Computed values

SCAN predicts that antiperovskite GaCr3N (No. 221) has an average volume per atom of 10.9 Å3/atom. GGA-PBEsol predicts that AuNi2 (Immm) (on the lattice of PtNi2) has an average nearest-neighbor distance ⟨d_NN⟩ of 2.517 Å and a mean Au-site bond distance (CN = 12) of 2.585 Å. LAK gives δ-TiH2 a formation energy of -0.49 eV per atom. When it is measured, the formation enthalpy is -144.4 kJ/mol, or -0.4987 eV/atom (powder, experimental value quoted from a compilation). LDA predicts that Mo2S3Se (No. 156) (+3.6% uniaxial strain along [1-100]) has an average electron effective mass of 0.60 mₑ. rVV10 predicts that rock-salt GeSe (Fm-3m) has an average volume per atom of 23.6 Å3/atom. When GeSe (Pnma) is measured, the volume is 22.57 Å³/atom (diffraction). GGA-PBE predicts that InLaSb (No. 109) (at 1.5 GPa) has an average volume per atom of 30.6 Å3/atom. GGA-PBE predicts that GeSi2C2Sn (No. 8) (-1.5% biaxial strain in the (100) plane) has a longest Si bond length in the first coordination shell of 1.994 Å and an out-of-plane strain ε_⊥ for the (100) orientation of 0.721 %. GGA-PBE gives Ga3In3P4As2 (No. 8) a unit cell dimension a of 13.65 Å, a unit cell dimension b of 4.112 Å, a lattice constant c of 11.63 Å, a mass per unit volume of 4.654 g/cm³, an average nearest-neighbor distance ⟨d_NN⟩ of 2.449 Å and an angle between the a and c axes of the conventional cell of 115.3 degrees. PET-MAD-S 1.6 (machine-learned potential) gives KSc2AgSe4 (P2/m) a bulk modulus B of 48 GPa. rev-vdW-DF2 predicts that PbSi4CGe4 (No. 160) (at 2 GPa) has an average volume per atom of 20.2 Å3/atom. PET-OMat-S (machine-learned potential) gives monoclinic Na2CO3 (+2% uniaxial strain along [001]) an average volume per atom of 12.2 Å3/atom. Experimentally, unstrained Na2CO3 (C2/m) has a volume of 11.39 Å³/atom (110 K, diffraction). LDA gives TiS2 (No. 164) (-1.2% biaxial strain in the (0001) plane) a lowest Γ-point phonon frequency excluding acoustic modes (imaginary reported as negative) of 203.4 cm⁻¹. PW91 gives TiZrSi2 (No. 31) (-4.5% biaxial strain in the (001) plane) a D(E) averaged from about 0.2 eV below to about 0.2 eV above E_F of 0.336 states/eV per atom. GGA-PBEsol gives B2 RuSi an average volume per atom of 12.5 Å3/atom. GFN1-xTB (tight binding) predicts that InAlP2 (P3m1) has an average volume per atom of 23.8 Å3/atom. MACE-MPA-0 (machine-learned potential) gives rock salt LaAs (-2% biaxial strain in the (001) plane) a lowest Γ-point phonon frequency excluding acoustic modes (imaginary reported as negative) of 110.6 cm⁻¹.